{"formula": "Li4Cl3Br", "sg": "P4/mmm", "xc": "SevenNet-0 (machine-learned potential)", "V/N [A^3/atom]": 18.2}
{"formula": "cristobalite-like boron phosphate", "case": "-0.8% biaxial strain in the (001) plane", "xc": "DFT-PBEsol", "V/N [A^3/atom]": 10.6, "experimental value": "unstrained BPO4 (I-4): volume = 10.38 Å³/atom (diffraction)"}
{"formula": "Sr2ZrTiO6", "sg": "P4/mbm", "xc": "MACE-MPA-0 (machine-learned potential)", "V/N [A^3/atom]": 13.3}
{"formula": "Zr3GeO8", "sg": "Pmmm", "case": "+2% uniaxial strain along [010]", "xc": "LAK", "V/N [A^3/atom]": 12.5, "experimental value": "unstrained Zr3GeO8 (I-42m): volume = 10.91 Å³/atom (diffraction)"}
{"formula": "Mg3Au", "sg": "P6_3/mmc", "xc": "DFT-PBE", "V/N [A^3/atom]": 20.5, "experimental value": "volume = 19.72 Å³/atom (diffraction)"}
{"formula": "4H-tin disulfide", "sg": "P6_3mc", "case": "-1.6% biaxial strain in the (0001) plane", "xc": "CHGNet 0.3.0+D3(BJ) (machine-learned potential)", "V/N [A^3/atom]": 22.3}
{"formula": "Ti5CN4", "sg": "I4/m", "case": "-0.8% biaxial strain in the (001) plane", "xc": "CHGNet 0.3.0 (machine-learned potential)", "V/N [A^3/atom]": 9.6}
{"formula": "Li2MnCoP2", "sg": "P-4m2", "xc": "DFT-PBE", "V/N [A^3/atom]": 13.5}
{"formula": "VMo3N4", "sg": "P2/m", "xc": "DFT-r2SCAN", "V/N [A^3/atom]": 9.7}
{"formula": "beta-H2CdO2", "case": "-1.5% uniaxial strain along [0001]", "xc": "MACE-MPA-0+D3(BJ) (machine-learned potential)", "V/N [A^3/atom]": 10.0, "experimental value": "unstrained H2CdO2 (Cm): volume = 9.85 Å³/atom (diffraction)"}
{"formula": "Zn3Se2Te", "sg": "P-3m1", "xc": "PET-OMat-S (machine-learned potential)", "V/N [A^3/atom]": 21.0}
{"formula": "BaMnWHfO6", "sg": "F-43m", "xc": "DFT-PBEsol", "V/N [A^3/atom]": 12.4}
{"formula": "Mg2STe", "sg": "P3m1", "xc": "MACE-MPA-0 (machine-learned potential)", "V/N [A^3/atom]": 28.7}
{"formula": "Ag2CuAl", "sg": "P3m1", "xc": "PET-MAD-S 1.6 (machine-learned potential)", "V/N [A^3/atom]": 15.4}
{"formula": "MoSi3C4", "sg": "P3m1", "xc": "GFN1-xTB (tight binding)", "V/N [A^3/atom]": 12.0}
{"formula": "ZnHgSeTe", "sg": "R3m", "xc": "Stillinger-Weber (force field)", "V/N [A^3/atom]": 27.7}